Computed values

When CaAg3Ga2 (Cmmm) (+1% biaxial strain in the (001) plane) is calculated with r²SCAN-L, the mean atomic volume is 20.0 A^3/atom.
We ran SevenNet-l3i5 (machine-learned potential) on full-Heusler MnRh2Sb (Fm-3m) and found that its mean atomic volume is 15.7 A^3/atom.
When cubic ZrNbMoCu (F-43m) is calculated with optB88-vdW, the mean atomic volume is 17.1 A^3/atom.
We ran PET-OMat-S (machine-learned potential) on cubic LiHfIrGe (F-43m) and found that its mean atomic volume is 15.3 A^3/atom.
When triclinic Zn4SnGe3N8 (P1) is calculated with PET-MAD-S 1.6 (machine-learned potential), the mean atomic volume is 11.9 A^3/atom.
When Ni4In7Sn (P-43m) is calculated with SCAN, the mean atomic volume is 19.2 A^3/atom.
We ran LDA on tetragonal SrYSn4 (I-4m2) and found that its mean atomic volume is 28.5 A^3/atom.
We ran LDA on iridium (under uniaxial strain of -0.8% in the [110] direction) and found that its mean atomic volume is 13.7 A^3/atom. Experimentally, unstrained Ir (Fm-3m) has a volume of 14.15 Å³/atom (diffraction).
When HgSnCl6 (R-3) is calculated with B1WC, the mean atomic volume is 24.8 A^3/atom.
We ran CAM-B3LYP on monoclinic Cs2Na3LiAsP (Pm) and found that its mean atomic volume is 31.4 A^3/atom.
When orthorhombic In4AlSb5 (Imm2) is calculated with mBEEF, the mean atomic volume is 33.8 A^3/atom.
When Mg3Ga (Pm-3m) is calculated with r²SCAN, the mean atomic volume is 20.0 A^3/atom.
When Ti3B4 (Immm) is calculated with PET-OMAD-S (machine-learned potential), the mean atomic volume is 9.5 A^3/atom.
We ran r²SCAN on InGaP2 (R3m) and found that its mean atomic volume is 23.0 A^3/atom.
We ran r²SCAN+rVV10 on rhombohedral VFeO3 (R3c) and found that its mean atomic volume is 9.9 A^3/atom.
We ran N12 on trigonal GaAl3N3As (P3m1) and found that its mean atomic volume is 12.6 A^3/atom.
We ran PET-OMAD-S (machine-learned potential) on rhombohedral In2Ga3P2Sb3 (R3m) and found that its mean atomic volume is 27.2 A^3/atom.
We ran GGA-PBEsol on MgScCu4 (F-43m) and found that its mean atomic volume is 14.1 A^3/atom.
We ran r²SCAN+SOC on La2Zn3Al (Cm) and found that its mean atomic volume is 22.6 A^3/atom.
We ran MACE-MPA-0 (machine-learned potential) on Fe2Co (I4/mmm) (at 12 GPa) and found that its mean atomic volume is 11.1 A^3/atom.
When trigonal HfZr4Se10 (P-3m1) is calculated with r²SCAN+rVV10, the mean atomic volume is 25.5 A^3/atom.
We ran r²SCAN on hexagonal Hf2Zr3NbN6 (P-6m2) and found that its mean atomic volume is 11.7 A^3/atom.
We ran GGA-PBEsol on YPdP (P63/mmc) (+1% biaxial strain in the (0001) plane) and found that its mean atomic volume is 18.4 A^3/atom.
When Sr2K2NiO2Te2 (I4/mmm) is calculated with r²SCAN (remark: not the ground state), the mean atomic volume is 23.6 A^3/atom.
We ran GFN1-xTB (tight binding) on orthorhombic CaTi2O5 (Pmmn) (remark: doubtful: it relaxed to a cell whose proportions differ from the given one's by over 8%) and found that its mean atomic volume is 9.9 A^3/atom.
We ran GGA-PBEsol on tetragonal ZrTiFe2 (P4/mmm) and found that its mean atomic volume is 13.8 A^3/atom.
We ran PET-MAD-S 1.6 (machine-learned potential) on orthorhombic PdSnSb2 (Cmmm) and found that its mean atomic volume is 24.8 A^3/atom.
We ran rev-vdW-DF2 on hexagonal GaBNAs (P-6m2) (pressure: 0.5 GPa) and found that its mean atomic volume is 16.0 A^3/atom.
We ran rVV10 on As4Se4I3Br (Cm) and found that its mean atomic volume is 30.2 A^3/atom.
We ran r²SCAN on tetragonal AgCu2Sn (P4mm) and found that its mean atomic volume is 16.3 A^3/atom.
We ran HSE on cubic thallium vanadium sulfide (I-43m) and found that its mean atomic volume is 27.8 A^3/atom. Measurements on it find a volume of 26.41 Å³/atom (diffraction).
We ran HISS on tetragonal Ge5SSe3Te (I4mm) and found that its mean atomic volume is 23.3 A^3/atom.